First-principles data

Compound & Symmetry & System & Functional & Result & experimental value \\
\hline
hexagonal WSnTe$_4$ & P$\bar{6}$m2 & biaxially strained by +3% in the (0001) plane & rev-vdW-DF2 & lattice constant a 3.732 Å; lattice constant c 14.76 Å; density 7.582 g/cm³; mean distance to the nearest neighbour 2.928 Å; shortest distance from W to its first shell of neighbours 2.779 Å; longest distance from W to its first shell of neighbours 2.779 Å & - \\
trigonal PbGe$_5$C$_2$ & P3m1 & at a pressure of 4 GPa & PBEsol & lattice constant a 3.238 Å; lattice constant c 14.85 Å; density 7.319 g/cm³; mean distance to the nearest neighbour 2.213 Å; shortest distance from Pb to its first shell of neighbours 2.869 Å; longest distance from Pb to its first shell of neighbours 3.238 Å & - \\
Ni3Ag3GaBi & Pmm2 & at 5 GPa & PBEsol & lattice constant a 3.977 Å; lattice constant b 5.503 Å; lattice constant c 5.557 Å; density 10.63 g/cm³; mean distance to the nearest neighbour 2.554 Å; shortest distance from Ag to its first shell of neighbours 2.606 Å & - \\
TaNb3C2N2 & Pm & - & r2SCAN & lattice constant a 5.199 Å; lattice constant b 3.002 Å; lattice constant c 5.725 Å; density 9.510 g/cm³; mean distance to the nearest neighbour 2.225 Å; β of the conventional cell 90.09 ° & - \\
orthorhombic ordered Ge$_{0.5}$Si$_{0.5}$O$_2$ & Pmmm & - & PBEsol & lattice constant a 2.779 Å; lattice constant b 6.088 Å; lattice constant c 6.103 Å; density 5.299 g/cm³; mean distance to the nearest neighbour 1.814 Å & - \\
trigonal PtSSe & P3m1 & uniaxial [1$\bar{1}$00] strain of -1% & PBE+D3(BJ) & lattice constant a 3.651 Å; lattice constant c 18.96 Å; density 9.228 g/cm³; mean distance to the nearest neighbour 2.448 Å; shortest distance from S to its first shell of neighbours 2.409 Å; longest distance from S to its first shell of neighbours 2.428 Å & - \\
hexagonal ordered Sn$_{0.25}$Ge$_{0.75}$ & P$\bar{6}$m2 & biaxially strained by +1% in the (0001) plane & r2SCAN & lattice constant a 4.215 Å; lattice constant c 13.63 Å; density 5.329 g/cm³; mean distance to the nearest neighbour 2.504 Å; shortest distance from Sn to its first shell of neighbours 2.609 Å; longest distance from Sn to its first shell of neighbours 2.843 Å & - \\
orthorhombic Mo$_2$WSi$_6$ & C222 & uniaxial [010] strain of +0.8% & PBEsol & lattice constant a 4.579 Å; lattice constant b 7.994 Å; lattice constant c 6.571 Å; density 7.514 g/cm³; mean distance to the nearest neighbour 2.554 Å; shortest distance from Mo to its first shell of neighbours 2.564 Å & - \\
rhombohedral ordered Cd$_{0.8}$Zn$_{0.2}$O & R$\bar{3}$m & biaxially strained by -0.8% in the (0001) plane & PBEsol & lattice constant a 3.233 Å; lattice constant c 40.61 Å; density 8.062 g/cm³; mean distance to the nearest neighbour 2.289 Å; shortest distance from Zn to its first shell of neighbours 2.185 Å; longest distance from Zn to its first shell of neighbours 2.185 Å & - \\
orthorhombic AlB$_3$N$_4$ & Pmm2 & at a pressure of 1.5 GPa & rev-vdW-DF2 & lattice constant a 2.625 Å; lattice constant b 6.049 Å; lattice constant c 9.375 Å; density 2.576 g/cm³; mean distance to the nearest neighbour 1.479 Å; shortest distance from B to its first shell of neighbours 1.417 Å & - \\
orthorhombic TiZrHf$_2$O$_8$ & Pmm2 & - & PBE & lattice constant a 3.971 Å; lattice constant b 6.368 Å; lattice constant c 9.519 Å; density 4.306 g/cm³; mean distance to the nearest neighbour 1.942 Å; shortest distance from Zr to its first shell of neighbours 1.964 Å & - \\
tetragonal Fe$_4$GdAs$_2$ & P4$_2$/mnm & - & PBE+U & lattice constant a 7.319 Å; lattice constant c 3.837 Å & - \\
rhombohedral Li$_2$Na$_2$OSe & R3m & at a pressure of 6 GPa & PBEsol & lattice constant a 4.034 Å; lattice constant c 18.60 Å; density 2.943 g/cm³; mean distance to the nearest neighbour 2.216 Å; shortest distance from Se to its first shell of neighbours 2.550 Å; longest distance from Se to its first shell of neighbours 2.658 Å & - \\
orthorhombic In$_2$GdCa$_2$P$_4$ & Pnnm & - & PBE+U & lattice constant a 6.456 Å; lattice constant b 15.89 Å; lattice constant c 4.227 Å & - \\
CuGaSiO4 & Cc & -0.5% biaxial strain in the (001) plane & r2SCAN & lattice constant a 5.989 Å; lattice constant b 10.35 Å; lattice constant c 5.685 Å; density 4.781 g/cm³; mean distance to the nearest neighbour 1.694 Å; shortest distance from Si to its first shell of neighbours 1.593 Å & - \\
rhombohedral ZrSi$_4$C$_3$Ge$_2$ & R3m & at a pressure of 8 GPa & LDA & lattice constant a 3.220 Å; lattice constant c 46.10 Å; density 4.632 g/cm³; mean distance to the nearest neighbour 2.003 Å; mean distance from the Zr site to its 3 nearest neighbours 2.095 Å & - \\
hexagonal Sn$_2$WZrS$_4$ & P$\bar{6}$m2 & biaxially strained by +2.25% in the (0001) plane & rev-vdW-DF2 & lattice constant a 3.419 Å; lattice constant c 18.06 Å; density 5.820 g/cm³; mean distance to the nearest neighbour 2.542 Å; shortest distance from Zr to its first shell of neighbours 2.565 Å; longest distance from Zr to its first shell of neighbours 2.565 Å & - \\
Pt & - & - & r2SCAN & lattice constant a 3.943 Å; density 21.13 g/cm³; mean distance to the nearest neighbour 2.788 Å; shortest distance from Pt to another atom 2.788 Å & a = 3.923 Å (cubic, 300 K), density = 21450 kg/m³ (cubic, 293 K) \\
MoSSe & P63mc & - & PBE+D3(BJ) & lattice constant a 3.212 Å; lattice constant c 12.37 Å; density 6.221 g/cm³; mean distance to the nearest neighbour 2.444 Å; shortest distance from Mo to its first shell of neighbours 2.403 Å; longest distance from Mo to its first shell of neighbours 2.525 Å & - \\
In & P63/mmc & - & PBE & lattice constant a 3.375 Å; lattice constant c 11.01 Å; density 7.026 g/cm³; mean distance to the nearest neighbour 3.372 Å & In (A6, I4/mmm): density = 7.31 g/cm³ (298 K) \\
Sr3NdMn2O8 & Amm2 & - & PBE+U & lattice constant a 5.528 Å; lattice constant b 5.522 Å; lattice constant c 12.39 Å & - \\
tetragonal NbLi$_4$O$_4$ & I4/m & - & PBEsol & lattice constant a 7.630 Å; lattice constant c 3.258 Å; density 3.234 g/cm³; mean distance to the nearest neighbour 1.923 Å; shortest distance from O to its first shell of neighbours 1.921 Å; longest distance from O to its first shell of neighbours 2.043 Å & - \\
cubic BaTiO3 & Pm-3m & - & r2SCAN & lattice constant a 3.998 Å; density 6.062 g/cm³; mean distance to the nearest neighbour 2.164 Å & a = 4.035 Å (298 K, diffraction), density = 6.017 g/cm³ (cubic, above 393 K) \\
cubic TiLaO$_3$ & Pm$\bar{3}$m & - & r2SCAN & lattice constant a 3.936 Å; density 6.395 g/cm³; mean distance to the nearest neighbour 2.131 Å; shortest distance from La to its first shell of neighbours 2.783 Å; longest distance from La to its first shell of neighbours 2.783 Å & a = 3.92 Å (diffraction) \\
B2 RuZr & - & at a pressure of 2 GPa & PBEsol & lattice constant a 3.222 Å; density 9.548 g/cm³; mean distance to the nearest neighbour 2.790 Å; shortest distance from Ru to its first shell of neighbours 2.790 Å; longest distance from Ru to its first shell of neighbours 2.790 Å; change in volume -0.969 % & RuZr (CsCl type, Pm-3m) at ambient pressure: a = 3.25 Å \\
Al2B3N5 & C2 & - & PBEsol & lattice constant a 8.591 Å; lattice constant b 3.959 Å; lattice constant c 6.076 Å; density 3.447 g/cm³; mean distance to the nearest neighbour 1.641 Å; β of the conventional cell 133.2 ° & - \\
ZrTiSe4 & P2/m & -1.5% biaxial strain in the (100) plane & r2SCAN+D3(BJ) & lattice constant a 6.131 Å; lattice constant b 3.615 Å; lattice constant c 6.265 Å; density 5.440 g/cm³; mean distance to the nearest neighbour 2.580 Å; shortest distance from Ti to its first shell of neighbours 2.564 Å & - \\
Al3B3N5P & Amm2 & - & r2SCAN & lattice constant a 5.390 Å; lattice constant b 2.714 Å; lattice constant c 17.99 Å; density 2.705 g/cm³; mean distance to the nearest neighbour 1.616 Å & - \\
tetragonal In$_2$CaSi$_2$ & P4mm & - & r2SCAN & lattice constant a 4.387 Å; lattice constant c 7.238 Å; density 3.885 g/cm³; mean distance to the nearest neighbour 2.786 Å; shortest distance from Si to its first shell of neighbours 2.693 Å; longest distance from Si to its first shell of neighbours 3.214 Å & - \\
orthorhombic Ti$_2$CN & Pmm2 & uniaxial [010] strain of -0.8% & r2SCAN & lattice constant a 2.683 Å; lattice constant b 2.951 Å; lattice constant c 5.156 Å; density 4.953 g/cm³; mean distance to the nearest neighbour 2.170 Å; shortest distance from C to its first shell of neighbours 2.169 Å & - \\
rhombohedral InAlPAs & R3m & - & PBE & lattice constant a 4.135 Å; lattice constant c 20.20 Å; density 4.125 g/cm³; mean distance to the nearest neighbour 2.453 Å; shortest distance from In to its first shell of neighbours 2.555 Å; longest distance from In to its first shell of neighbours 2.670 Å & - \\
rhombohedral In$_2$NI & R3m & - & PBE+D3(BJ) & lattice constant a 3.692 Å; lattice constant c 26.27 Å; density 5.952 g/cm³; mean distance to the nearest neighbour 2.623 Å & - \\